Calculated properties

With HSE06@PBE, we obtain for a sheet of BSb a calculated band gap of 0.57 eV.

Calculations on cubic SrTiO3 (space group Pm-3m) (+2.4% biaxial strain in the (001) plane, other dimensions held) with GW (G0W0 from PBE) yield a calculated band gap of 2.98 eV. When unstrained SrTiO3 (Pm-3m) is measured, the band gap is 3.2 eV (powder, photoelectrochemical photocurrent spectrum).

Calculations on AlN with HSE06@PBE yield a calculated band gap of 5.62 eV. Experimentally, AlN (P63mc) has a band gap of 6.28 eV.

With PBE0@PBE, we obtain for Na2SnPbI6 (space group P4/mmm) (external pressure of 1.5 GPa) a calculated band gap of 1.19 eV.

With SCAN, we obtain for MgAg2In (space group Fm-3m) (lattice parameters set to LiAg2In values) a calculated band gap of 0.00 eV.

With PBE0@PBE, we obtain for cubic WO3 a calculated band gap of 2.79 eV. Measurements on WO3 (phase not stated) find a band gap of 2.8 eV (orthorhombic).

Calculations on cuprite Cu2O with PBEsol yield a calculated band gap of 0.60 eV. Measurements on it find a band gap of 2.1 eV (298 K).

Calculations on SnSi2O6 (space group C2) (biaxially strained by +1.5% in the (001) plane) with GW (G0W0 from PBE) yield a calculated band gap of 6.09 eV.

With GW (G0W0 from PBEsol), we obtain for MgZn3O4 (space group P3m1) a calculated band gap of 2.54 eV. In experiments on MgZn3O4 (alloy, P63mc), the band gap is 3.83 eV (film, optical absorption).

With PBEsol, we obtain for KBiO2 (space group R-3m) a calculated band gap of 0.85 eV.

With PBEsol, we obtain for an ultrathin sheet of Sb2SeTe2 (biaxial in-plane strain ε = +2.4%) a calculated band gap of 0.58 eV.

With revPBE, we obtain for rock-salt TaC (space group Fm-3m) a calculated band gap of 0.00 eV.

With PBEsol, we obtain for an ultrathin sheet of MoSe2 a calculated band gap of 1.59 eV.

Calculations on Ta2ZnSn (space group Pmmm) ((001)-plane biaxial strain: +1.6%, cell clamped out of plane) with SCAN yield a calculated band gap of 0.00 eV.

Calculations on rock-salt NaCl (space group Fm-3m) with PBE yield a calculated band gap of 5.04 eV. Experiment gives it a band gap of 8.8 eV (single crystal, approximate, from Wannier-Mott exciton series limit).

Calculations on MgHg3ZnTe5 (space group Cm) with PBEsol (remark: doubtful: the gap is so narrow that the bands may be crossed or inverted) yield a calculated band gap of 0.06 eV.

Calculations on ordered Ge0.3125Si0.6875 (space group Pm) ((010)-plane biaxial strain: +2%, cell clamped out of plane) with r2SCAN0 yield a calculated band gap of 1.53 eV.

Calculations on Ag3PS4 (space group Pmn21) with LDA yield a calculated band gap of 1.13 eV. In experiments on it, the band gap is 2.43 eV (powder, diffuse reflectance).

With PBE, we obtain for CsLaBi2O7 (space group P4/mmm) a calculated band gap of 0.00 eV.

Calculations on MgZnSiGeO6 (space group R3) (+0.5% uniaxial strain along [0001]) with RPBE yield a calculated band gap of 3.51 eV.

Calculations on Mg4CePtAg2 (space group R-3m) with PBEsol yield a calculated band gap of 0.00 eV.

Calculations on CdMnS2 (space group Cm) with AM05 yield a calculated band gap of 1.45 eV. In experiments on Mn0.5Cd0.5S (alloy), the optical gap is 2.24 eV (powder, direct-gap plot, (αhν)^2, diffuse reflectance Tauc plot).

Calculations on 6H-GeC (space group P63mc) (started as P63mc) with WC yield a calculated band gap of 2.05 eV.

Calculations on ZnLaScO4 (space group I4mm) with HSE06 yield a calculated band gap of 2.07 eV.

With rev-vdW-DF2, we obtain for dolomite-type BaB2TiO6 (space group R-3) (+3% uniaxial strain along [0001], other dimensions held) a calculated band gap of 2.62 eV.

Calculations on AuAg3 (space group Cmmm) (uniaxial strain ∥ [001]: +3%) with PBE yield a calculated band gap of 0.00 eV.

With r2SCAN+rVV10, we obtain for AlIn5N6 (space group Amm2) (external pressure of 1 GPa) a calculated band gap of 0.00 eV.

With PBEsol+SOC, we obtain for InAl2Sb3 (space group P3m1) a calculated band gap of 0.39 eV.

With HSE06, we obtain for Zn2TiSnO6 (space group R3) (lattice parameters set to Cd2TiSnO6 values) a calculated band gap of 3.74 eV.

With GW (G0W0 from PBE), we obtain for wurtzite BeSe (biaxially strained by +1.5% in the (0001) plane) a calculated band gap of 4.56 eV. In experiments on unstrained BeSe (F-43m), the band gap is 4.0 eV.

With LDA, we obtain for Ce3Ga (space group Pm-3m) (at 0.5 GPa) a calculated band gap of 0.00 eV.

With PBE0@PBE, we obtain for an ultrathin sheet of Sn3PbS2Se2 (biaxial in-plane strain ε = -1.5%) a calculated band gap of 2.15 eV.